DFT results

formula, space group, method, volume [Å³/atom], measured
monoclinic AlGa3N4, Pm, SevenNet-l3i5+D3(BJ) (machine-learned potential), 11.2, -
orthorhombic WNbO4, Cmmm, PET-MAD-S 1.6 (machine-learned potential), 11.4, -
orthorhombic Zn2Ca3SrN4, Amm2, DFT-PBEsol, 16.5, -
ZnCd2Hg3S3Te3, Cm, Stillinger-Weber (force field), 28.3, -
Bi3SbSe2Te4, Cm, PBE+D3(BJ), 31.0, -
monoclinic Zr2Hf4CN5, Cm, DFT-r2SCAN, 11.9, -
triclinic SnTiHf4S12, P-1, r²SCAN+D3(BJ), 21.9, -
triclinic SnGeSi2O8, P1, SevenNet-l3i5+D3(BJ) (machine-learned potential), 16.4, -
thortveitite-type Y2Si2O7, -, MACE-MPA-0+D3(BJ) (machine-learned potential), 13.2, "volume 12.91 Å³/atom (100 K, diffraction)"
ScAlO3, R3c, DFT-PBEsol, 9.8, "ScAlO3 (Pnma): volume 9.30 Å³/atom (293 K, diffraction)"
orthorhombic CoFe3Y2B4, C222, DFT-PBEsol, 11.8, -
monoclinic Al5Cu4Au, Cm, PET-OMat-S (machine-learned potential), 14.8, -
MgZn2O3, P3m1, DFT-PBEsol, 11.8, -
monoclinic MgGeO3, C2/m, RPBE, 11.9, "MgGeO3 (C2/c): volume 10.88 Å³/atom (293 K, diffraction)"
monoclinic SnGeS3Se, C2/m, DFT-PBE, 23.5, -
Zn2TeSe, Cm, Stillinger-Weber (force field), 25.6, -
trigonal Al2PAs, P3m1, DFT (LDA), 21.1, -
rock-salt NaBr, -, PBEsol+D3(BJ), 24.5, volume 26.64 Å³/atom (diffraction)
orthorhombic ZnMgO2, Pmn21, DFT-PBEsol, 11.9, -
PdSe2, Pa-3, DFT-PBEsol, 19.9, PdSe2 (Pbca): volume 21.20 Å³/atom (diffraction)
monoclinic TiHfS4, C2/c, PET-OMat-S+D3(BJ) (machine-learned potential), 19.9, -
zinc-blende SnGe, -, DFT-PBEsol, 28.5, -
monoclinic InCu2ScO4, C2/m, MACE-MPA-0+D3(BJ) (machine-learned potential), 13.4, -
CsK3Ag2Bi2, Pm, PET-OMat-S (machine-learned potential), 39.8, -